At the DFT-LDA level, triclinic C8H16N2O8S2 (No. 2) (at a pressure of 6 GPa) shows a computed band gap of 2.61 eV.

According to r2SCAN meta-GGA, monoclinic PbPd8Sn3 (No. 6) (-2% axial strain in the [100] direction) has a computed band gap of 0.00 eV.

According to r2SCAN meta-GGA, orthorhombic CdK2SiTe4 (No. 42) has a computed band gap of 0.94 eV.

According to HSEsol, orthorhombic LaNiO3 (No. 74) has a computed band gap of 0.00 eV. As measured, LaNiO3 (R-3c) has a band gap of 0 eV (a metal, no gap).

According to DFT (PBEsol), ScBiO4 (Cmmm) (+0.5% biaxial strain in the (010) plane) (remark: doubtful: the gap is so narrow that the bands may be crossed or inverted) has a computed band gap of 0.08 eV.

According to revPBE0, monoclinic C2H9N4O4P (No. 9) has a computed band gap of 7.41 eV.

At the DD-RSH-CAM level, orthorhombic AuBiCs2 (No. 63) shows a computed band gap of 1.41 eV.

According to HSEsol, Cr3Co (Pm-3n) (+0.8% uniaxial strain along [001]) has a computed band gap of 0.00 eV.

According to HSE06 hybrid DFT, tetragonal GeInLiS4 (No. 82) has a computed band gap of 3.75 eV.

At the HSEsol level, thortveitite-type Ge2O7Sc2 shows a computed band gap of 6.16 eV.

At the PBEsol+U level, NiWO4 (P2/c) (at 8 GPa) shows a computed band gap of 2.07 eV. In experiments on NiWO4 (wolframite, P2/c) at ambient pressure, the band gap is 2.97 eV.

According to optB86b-vdW, tetragonal Ni3P2 (No. 115) (lattice fixed to that of Rh3P2) has a computed band gap of 0.00 eV.

According to rev-vdW-DF2, In6S4Se2Te3 (Cm) (on the lattice of Sb6S4Se2Te3) (remark: doubtful: the gap is so narrow that the bands may be crossed or inverted) has a computed band gap of 0.02 eV.

According to HSE06 hybrid DFT, fluorite O2Ti (No. 225) has a computed band gap of 2.61 eV. Measurements on O2Ti (tetragonal) find a band gap of 3.1 eV.

According to v2-sregTM, V6MoFe (P4/mmm) has a computed band gap of 0.00 eV.

According to HSE12s, cubic CS2 (No. 205) has a computed band gap of 4.09 eV.

At the AM05 level, trigonal Ca2O3Zn (No. 164) shows a computed band gap of 3.12 eV.

At the r²SCAN+rVV10 level, InB4P3Sb2 (R3m) (on the lattice of InB4P3As2) shows a computed band gap of 0.00 eV.

According to DD-RSH-CAM, Au3VS3Te (R3m) has a computed band gap of 1.28 eV.

At the HSE06 hybrid DFT level, orthorhombic Ca2Se4Ti (No. 65) shows a computed band gap of 1.22 eV.

According to HSE06+D3(BJ), 1T-MoS2 (P-3m1) (at 1 GPa) has a computed band gap of 0.00 eV.

At the AM05 level, monoclinic Ni2SiV (No. 11) (at a pressure of 20 GPa) shows a computed band gap of 0.00 eV.

According to revTPSS, monoclinic Ge2HfO8Ti (No. 12) (lattice fixed to that of HfSnGe2O8) has a computed band gap of 1.41 eV.

At the r²SCAN+rVV10 level, tetragonal LaNiRhSn2 (No. 129) shows a computed band gap of 0.00 eV.

At the r2SCAN meta-GGA level, 5H-BaCrO3 (remark: not the ground state) shows a computed band gap of 0.00 eV.

According to HISS, tetragonal CoPd3 (No. 129) has a computed band gap of 0.00 eV.

According to HSE06+D3(BJ), C4H8N10O8 (P-1) (+1.6% biaxial strain in the (010) plane, other dimensions held) has a computed band gap of 3.74 eV.

According to AM05, orthorhombic Cu3InPbS4 (No. 40) has a computed band gap of 0.75 eV.

At the DFT (PBEsol) level, NbPd6Cu (Amm2) shows a computed band gap of 0.00 eV.

According to HSE06 hybrid DFT, tetragonal BaCu2O2 (No. 141) has a computed band gap of 2.68 eV.

According to HSE06 hybrid DFT, hexagonal C2SeSn4Te (No. 187) (at a pressure of 6 GPa) has a computed band gap of 0.00 eV.

At the DFT (PBEsol) level, Ir3B2 (Imma) (-1.5% uniaxial strain along [001], other dimensions held) shows a computed band gap of 0.00 eV.